First-principles data

* magnesium dititanate (MgTi2O5) (Cmc2_1): r2SCAN linear pressure coefficient of Eg 6.0 meV/GPa, calculated hydrostatic deformation potential of the gap (dE_g/dlnV) -1.05 eV, calculated aV (lowest direct gap) -0.60 eV, bulk modulus under hydrostatic loading 174 GPa; vs experiment: MgTi2O5 (karrooite (pseudobrookite type), Cmcm): bulk modulus 165 GPa (ordered cations, K' fixed at 4, high-pressure X-ray diffraction)
* CaAl2P2 (P6_3/mmc): r2SCAN linear pressure coefficient of Eg -26.1 meV/GPa, calculated hydrostatic deformation potential of the gap (dE_g/dlnV) 1.91 eV, bulk modulus under hydrostatic loading 73.1 GPa
* BaCe2MnS5 (I4/mcm): r2SCAN linear pressure coefficient of Eg -59.2 meV/GPa, calculated hydrostatic deformation potential of the gap (dE_g/dlnV) 3.48 eV, calculated aV (lowest direct gap) 3.48 eV, d(log moment)/d(log volume) 0.12, bulk modulus under hydrostatic loading 58.8 GPa
* AsS2 (P-1): r2SCAN+rVV10 linear pressure coefficient of Eg -71.9 meV/GPa, calculated hydrostatic deformation potential of the gap (dE_g/dlnV) 0.95 eV, calculated aV (lowest direct gap) 0.96 eV, bulk modulus under hydrostatic loading 13.3 GPa
* corundum (alumina): r2SCAN linear pressure coefficient of Eg 49.6 meV/GPa, calculated hydrostatic deformation potential of the gap (dE_g/dlnV) -12.7 eV, calculated aV (lowest direct gap) -12.7 eV, bulk modulus under hydrostatic loading 256 GPa; vs experiment: bulk modulus 252 GPa (sapphire, 298 K)
* Ba6Ti5OS15 (C222_1): r2SCAN linear pressure coefficient of Eg -41.1 meV/GPa, calculated hydrostatic deformation potential of the gap (dE_g/dlnV) 2.09 eV, calculated aV (lowest direct gap) 2.09 eV, bulk modulus under hydrostatic loading 50.9 GPa
* orthorhombic-I hafnium oxide (Pbca): r2SCAN linear pressure coefficient of Eg 18.9 meV/GPa, calculated hydrostatic deformation potential of the gap (dE_g/dlnV) -4.53 eV, calculated aV (lowest direct gap) -3.07 eV, bulk modulus under hydrostatic loading 240 GPa; vs experiment: bulk modulus 220 GPa (at room temperature, by x-ray diffraction under pressure)
* YWB4 (Pbam): r2SCAN linear pressure coefficient of Eg -5.8 meV/GPa, calculated hydrostatic deformation potential of the gap (dE_g/dlnV) 1.33 eV, calculated aV (lowest direct gap) 0.69 eV, bulk modulus under hydrostatic loading 228 GPa
* MgMnSe2 (Pna2_1): r2SCAN+rVV10 linear pressure coefficient of Eg 57.7 meV/GPa, calculated hydrostatic deformation potential of the gap (dE_g/dlnV) -3.04 eV, calculated aV (lowest direct gap) -3.28 eV, d(log moment)/d(log volume) 0.17, bulk modulus under hydrostatic loading 52.7 GPa
* NaScCl4 (Pbcn): r2SCAN+rVV10 linear pressure coefficient of Eg -22.5 meV/GPa, calculated hydrostatic deformation potential of the gap (dE_g/dlnV) 0.52 eV, calculated aV (lowest direct gap) 0.27 eV, bulk modulus under hydrostatic loading 23.0 GPa
* C2H5Cl3O (Pca2_1): r2SCAN+rVV10 linear pressure coefficient of Eg -27.7 meV/GPa, calculated hydrostatic deformation potential of the gap (dE_g/dlnV) 0.24 eV, calculated aV (lowest direct gap) 0.23 eV, bulk modulus under hydrostatic loading 8.6 GPa
* CuTaO3 (C2/m): r2SCAN linear pressure coefficient of Eg 20.9 meV/GPa, calculated hydrostatic deformation potential of the gap (dE_g/dlnV) -0.92 eV, calculated aV (lowest direct gap) -0.70 eV, bulk modulus under hydrostatic loading 43.9 GPa
* 3BS (Pb4O2(SO4)(OH)2): r2SCAN+rVV10 linear pressure coefficient of Eg -28.3 meV/GPa, calculated hydrostatic deformation potential of the gap (dE_g/dlnV) 0.90 eV, calculated aV (lowest direct gap) 0.31 eV, bulk modulus under hydrostatic loading 31.9 GPa
* Sr2La6Cu3IrO16 (C2/m): r2SCAN linear pressure coefficient of Eg -4.1 meV/GPa, calculated hydrostatic deformation potential of the gap (dE_g/dlnV) 0.57 eV, calculated aV (lowest direct gap) 0.34 eV, d(log moment)/d(log volume) 0.38, bulk modulus under hydrostatic loading 136 GPa
* Dy2O2(CN2) (P-3m1): r2SCAN (remark: 4f levels left out) linear pressure coefficient of Eg 13.1 meV/GPa, calculated hydrostatic deformation potential of the gap (dE_g/dlnV) -1.76 eV, calculated aV (lowest direct gap) -1.96 eV, bulk modulus under hydrostatic loading 135 GPa
* BaIn2O4 (P21/m): r2SCAN linear pressure coefficient of Eg 41.9 meV/GPa, calculated hydrostatic deformation potential of the gap (dE_g/dlnV) -4.61 eV, calculated aV (lowest direct gap) -5.60 eV, bulk modulus under hydrostatic loading 110 GPa